Q: What does r²SCAN+rVV10 give for CdRu15C64O64 [C2/m]?
A: The volume per atom is 15 Å^3/atom.

Q: What does r²SCAN+rVV10 give for CuNbTe2 [P21/m]?
A: The volume per atom is 22 Å^3/atom.

Q: What does DFT-r2SCAN give for ZrTaOs [Imma]?
A: The volume per atom is 18 Å^3/atom.

Q: What does DFT-HSE06 give for AgAsO2 [Pbca]?
A: The volume per atom is 19 Å^3/atom.

Q: What does DFT-r2SCAN give for Sr4Ga6O12Te [I-43m]?
A: The volume per atom is 19 Å^3/atom.

Q: What does r²SCAN+rVV10 give for SnSb2Te4 [R-3m]?
A: The volume per atom is 33 Å^3/atom.
Experimentally, it has a volume of 31.94 Å³/atom (diffraction).

Task: estimate the DFT-r2SCAN result for GaAlO2 [Ima2].
Answer: volume per atom 13 Å^3/atom

Q: What does DFT-r2SCAN give for TaFe2B2 [I4/mmm]?
A: The volume per atom is 10 Å^3/atom.

Task: estimate the DFT-r2SCAN result for rock-salt ScSe [Fm-3m] (no spin).
Answer: volume per atom 20 Å^3/atom
In the lab, ScSe (Fm-3m) shows a volume of 20.09 Å³/atom (diffraction).

Task: estimate the DFT-r2SCAN result for Cr47C48P [P-62m] (non-spin-polarized).
Answer: volume per atom 8 Å^3/atom

Task: estimate the DFT-r2SCAN result for Cd3Zn12MnSe16 [I-43m].
Answer: volume per atom 24 Å^3/atom

Task: estimate the r²SCAN+rVV10 result for CdCl2-type NiCl2 [R-3m].
Answer: volume per atom 20 Å^3/atom
Measurements on it find a volume of 20.31 Å³/atom (diffraction).